DFT results

Sc2Te3 (Fddd)
functional: GW (G₀W₀@HSE06)
calculated minimum direct band gap: 1.06 eV
Z_VBM: 0.79
QP weight at the CBM: 0.76

La2RhZn4Ga3 (P-4m2, No. 115)
functional: r²SCAN
ε2^inter(3 eV): 13
ε2^inter(5 eV): 7.7

C24H28B2N4Ni (P-1, No. 2)
functional: r2SCAN+rVV10
electron density-of-states effective mass: 3.9 mₑ
effective density of states in the conduction band at 300 K: 1.9e+20 cm⁻³
energy difference between the first and second conduction bands: 0.08 eV
effective hole mass for density of states calculations: 24 mₑ
effective density of states in the valence band at 300 K: 2.9e+21 cm⁻³
VB1–VB2 splitting: 0.70 eV

PbSbO2Br (Cmcm)
functional: r²SCAN
principal component of the electric field gradient at the oxygen site: 4.51 ×10²¹ V/m²
asymmetry parameter η of the O EFG tensor: 0.87
modulus of the oxygen nuclear quadrupole coupling e²Qq/h: 2.79 MHz
highest NQR transition frequency for O: 0.754 MHz
principal component of the electric field gradient at the bromine site: 3.48 ×10²¹ V/m²
asymmetry parameter η of the Br EFG tensor: 0.59

C9H20Cl2O4Ti (P-1, No. 2)
functional: r2SCAN + SOC
magnitude of the valence-band spin splitting: 0.00 meV
coefficient α of the SOC-induced valence-band spin splitting: 0.00 eV Å
spin splitting of the conduction band: 0.00 meV
spin-splitting parameter α of the conduction band: 0.00 eV Å

C12H10Br2CdN4S4 (P21212, No. 18)
functional: r2SCAN+rVV10
electron density-of-states effective mass: 3.4 mₑ
effective density of states in the conduction band at 300 K: 1.6e+20 cm⁻³
energy difference between the first and second conduction bands: 0.00 eV
valence-band hole effective mass: 5.4 mₑ
effective hole mass for density of states calculations: 7.8 mₑ
effective density of states in the valence band at 300 K: 5.5e+20 cm⁻³

SrCuMnTe3 (Cmcm, No. 63)
functional: r2SCAN+rVV10
Cu–Te nearest-neighbor distance: 2.59 angstrom
Mn–Te nearest-neighbor distance: 2.85 angstrom
Sr–Te nearest-neighbor distance: 3.38 angstrom

C18H5F5 (P-1, No. 2)
functional: r2SCAN+rVV10
electron mass 28° off the [011] direction: 6.3 mₑ
electron effective mass at 2° from the a axis: 8.8 mₑ

CuPt-ordered Ga2AsP (R3m)
functional: HSE
calculated VBM–CBM gap: 1.86 eV
measured: Ga2AsP (alloy, F-43m): band gap 2.0 eV (300 K)

RbNiScF6 (Imma)
functional: r2SCAN+U
effective electron mass in the c direction: 2.6 mₑ
electron effective mass along b: 3.5 mₑ
electron effective mass me* along the a direction: 5.3 mₑ

Y3AgGa12 (P4/mmm, No. 123)
functional: r²SCAN
principal component of the electric field gradient at the silver site: 0.99 ×10²¹ V/m²
asymmetry parameter η of the Ag EFG tensor: 0.00

NiPtCuGa (Pmmm)
functional: r²SCAN
unscreened plasma frequency: 4.12 eV
RMS Fermi velocity: 5.46 ×10⁵ m/s
λ × ρ0: 16.7 ×10⁻¹⁶ Ω m²
lowest Drude plasma frequency: 3.40 eV
highest plasma frequency ωp in any direction: 4.90 eV
ρλ along the most favorable axis: 13.1 ×10⁻¹⁶ Ω m²